{"formula": "OsNi3O6", "sg": "R3, no. 146", "xc": "DFT-r2SCAN", "mean atomic volume [Å^3/atom]": 9.9}
{"formula": "Ca2Ir5B4", "sg": "Fmmm", "xc": "DFT-PBE", "mean atomic volume [Å^3/atom]": 14.0}
{"formula": "Zr5PbTe3Se", "sg": "P3m1, no. 156", "xc": "DFT-r2SCAN", "mean atomic volume [Å^3/atom]": 23.5}
{"formula": "BaGe2", "sg": "C2, no. 5", "experimental value": "BaGe2 (I41/amd): volume = 27.76 Å³/atom (diffraction)", "xc": "DFT-r2SCAN", "mean atomic volume [Å^3/atom]": 31.0}
{"formula": "Hg2K", "sg": "P-62c, no. 190", "experimental value": "Hg2K (Imma): volume = 30.55 Å³/atom (diffraction)", "xc": "DFT-r2SCAN", "mean atomic volume [Å^3/atom]": 31.3}
{"formula": "Lu2CI2", "sg": "P3m1, no. 156", "xc": "r2SCAN+rVV10", "mean atomic volume [Å^3/atom]": 25.1}
{"formula": "Li2BaAs", "sg": "Pmmn", "xc": "r2SCAN+rVV10", "mean atomic volume [Å^3/atom]": 24.1}
{"formula": "BeO", "sg": "P63/mmc", "experimental value": "BeO (P63mc): volume = 6.90 Å³/atom (diffraction)", "xc": "DFT-PBE", "mean atomic volume [Å^3/atom]": 9.6}
{"formula": "Ag5Tl2O6", "sg": "P-31m, no. 162", "xc": "DFT-r2SCAN", "mean atomic volume [Å^3/atom]": 15.0}
{"formula": "CuCl2", "sg": "I-42d", "experimental value": "CuCl2 (C2/m): volume = 21.92 Å³/atom (diffraction)", "xc": "DFT-r2SCAN", "mean atomic volume [Å^3/atom]": 24.8}
{"formula": "Mg2MnH7", "sg": "P42nm", "case": "no spin", "xc": "DFT-r2SCAN", "mean atomic volume [Å^3/atom]": 7.3}
{"formula": "YLi2RbSb2", "sg": "P-3m1, no. 164", "xc": "r2SCAN+rVV10", "mean atomic volume [Å^3/atom]": 28.3}
{"formula": "Rh4Hf3", "sg": "R-3, no. 148", "xc": "DFT-r2SCAN", "mean atomic volume [Å^3/atom]": 16.6}
{"formula": "In2MgSiP4", "sg": "I-42m, no. 121", "xc": "DFT-r2SCAN", "mean atomic volume [Å^3/atom]": 23.2}
{"formula": "VLaO4", "sg": "Cmcm, no. 63", "experimental value": "VLaO4 (P21/c): volume = 13.91 Å³/atom (diffraction)", "xc": "DFT-r2SCAN", "mean atomic volume [Å^3/atom]": 15.0}
{"formula": "Ta2AsTe", "sg": "R-3m, no. 166", "xc": "r2SCAN+rVV10", "mean atomic volume [Å^3/atom]": 20.8}
{"formula": "PbPt7PdRu", "sg": "I4/mmm, no. 139", "xc": "DFT-r2SCAN", "mean atomic volume [Å^3/atom]": 15.8}
{"formula": "NiNa2O2", "sg": "Immm, no. 71", "experimental value": "NiNa2O2 (Cmc21): volume = 11.84 Å³/atom (diffraction)", "xc": "r2SCAN+rVV10", "mean atomic volume [Å^3/atom]": 12.0}
{"formula": "BeHCl", "sg": "Cmc2_1, no. 36", "xc": "r2SCAN+rVV10", "mean atomic volume [Å^3/atom]": 14.2}
{"formula": "Bi2O2Se", "sg": "P-3m1, no. 164", "experimental value": "Bi2O2Se (I4/mmm): volume = 18.49 Å³/atom (diffraction)", "xc": "DFT-r2SCAN", "mean atomic volume [Å^3/atom]": 19.4}
{"formula": "Mg3BaCsP3", "sg": "P4/nmm, no. 129", "xc": "LAK", "mean atomic volume [Å^3/atom]": 26.2}
{"formula": "Mg3FeAl9Si5", "sg": "P-62m", "experimental value": "volume = 16.80 Å³/atom (diffraction)", "xc": "DFT-r2SCAN", "mean atomic volume [Å^3/atom]": 16.4}
{"formula": "BiVK6Te3", "sg": "P6_3mc, no. 186", "xc": "DFT-r2SCAN", "mean atomic volume [Å^3/atom]": 40.6}
{"formula": "6H-perovskite Ru2CaBa3O9", "experimental value": "volume = 14.60 Å³/atom (diffraction)", "xc": "DFT-r2SCAN", "mean atomic volume [Å^3/atom]": 14.7}
{"formula": "BeNi8YSi4", "sg": "I4/mcm, no. 140", "xc": "DFT-r2SCAN", "mean atomic volume [Å^3/atom]": 11.7}
{"formula": "Ni6ZnO8", "sg": "Cmmm, no. 65", "xc": "r2SCAN+U", "mean atomic volume [Å^3/atom]": 9.6}
{"formula": "Os4Be2Si3", "sg": "Cmmm", "xc": "DFT-r2SCAN", "mean atomic volume [Å^3/atom]": 11.8}
{"formula": "SClF", "sg": "P2_1, no. 4", "xc": "r2SCAN+D4", "mean atomic volume [Å^3/atom]": 20.9}
{"formula": "NiCo3Mg2", "sg": "P6_3/mmc, no. 194", "xc": "DFT-r2SCAN", "mean atomic volume [Å^3/atom]": 13.1}
{"formula": "CoBa2SbO6", "sg": "C2/c, no. 15", "xc": "PBE+U", "mean atomic volume [Å^3/atom]": 13.8}
{"formula": "Cs2AgVS4", "sg": "Fddd", "experimental value": "volume = 30.87 Å³/atom (diffraction)", "xc": "r2SCAN+rVV10", "mean atomic volume [Å^3/atom]": 30.3}
{"formula": "GdBi2O4F", "sg": "R-3m", "xc": "DFT-r2SCAN", "mean atomic volume [Å^3/atom]": 15.3}